DFT results

Compound; Space group; Case; Theory; Remark; Top optical phonon [cm⁻¹]; experiment
BaAg2Br8; I422; +1% uniaxial strain along [110]; r²SCAN; "doubtful: it relaxed to a cell whose proportions differ from the given one's by over 8%; without LO-TO splitting"; 244; -
calcium tantalum oxide Ca3Ta2O8; #166; -; GGA-PBEsol; without LO-TO splitting; 910; -
vanadium indium nitride V2In2N; #166; -; GGA-PBEsol; without LO-TO splitting; 616; -
ordered CdS0.6Se0.2Te0.2; #160; -; Stillinger-Weber (force field); without LO-TO splitting; 367; -
ordered Mg0.5Cd0.5Se; #115; +0.75% (100) biaxial strain; GGA-PBEsol; without LO-TO splitting; 307; -
HfIrCuIn intermetallic; #216; -; HSE; without LO-TO splitting; 160; -
potassium bismuth fluoride KBiF4; #123; -; SevenNet-l3i5 (machine-learned potential); without LO-TO splitting; 356; -
Ta2WIr; Fm-3m; -; AM05; without LO-TO splitting; 187; -
GePb3; #122; -; GGA-PBEsol; without LO-TO splitting; 174; -
IrIn2 intermetallic; #12; +1.5% (001) biaxial strain; GGA-PBEsol; without LO-TO splitting; 181; -
mercury platinum chloride HgPtCl6; #12; under uniaxial strain of +1.5% in the [001] direction; MACE-MPA-0+D3(BJ) (machine-learned potential); without LO-TO splitting; 333; -
RbY2TlTe4; P-6m2; -; r²SCAN; without LO-TO splitting; 192; -
Mo6CuAg intermetallic; #200; -; GGA-PBEsol; without LO-TO splitting; 251; -
mercuric telluride; #154; strained +2.4% in shear between [11-20] and [0001]; HSE; without LO-TO splitting; 183; HgTe (zinc blende, F-43m): highest zone-centre phonon 116 cm⁻¹ (film, 1.5 K, resonant Raman scattering)
zirconium nickel silicide ZrNi2Si2; #139; -; r²SCAN; without LO-TO splitting; 493; -
Hf3ZrTi2Au3Cu3; #35; +2.4% axial strain along [001] at fixed cross-section; GGA-PBEsol; without LO-TO splitting; 243; -
Cu4Zn2Sn2Se7S; P1; at 3 GPa; PET-MAD-S 1.6 (machine-learned potential); without LO-TO splitting; 313; -
Rh2CdLi3 intermetallic; #65; -; r²SCAN; without LO-TO splitting; 444; -
Zr5Co; P4/mmm; +4.5% shear strain between [100] and [001]; r²SCAN; without LO-TO splitting; 206; -
sodium lithium strontium bromide NaLiSrBr4; #8; under 1 GPa; PET-OMAD-S (machine-learned potential); without LO-TO splitting; 265; -
magnesium rhodium copper boride MgRh2CuB; #123; -; SevenNet-l3i5 (machine-learned potential); without LO-TO splitting; 670; -
α-nitrogen; #205; under 1 GPa; MACE-MPA-0+D3(BJ) (machine-learned potential); without LO-TO splitting; 2426; N2 (Pa-3) at ambient pressure: highest zone-centre phonon 2328 cm⁻¹ (Raman)
scandium bismuth sulfide ScBiS3; #161; under uniaxial strain of -1.6% in the [1-100] direction; PET-OMAD-S (machine-learned potential); without LO-TO splitting; 332; -
Ba2RuRhGe2; P-4m2; -0.5% uniaxial strain along [100]; HSE; without LO-TO splitting; 272; -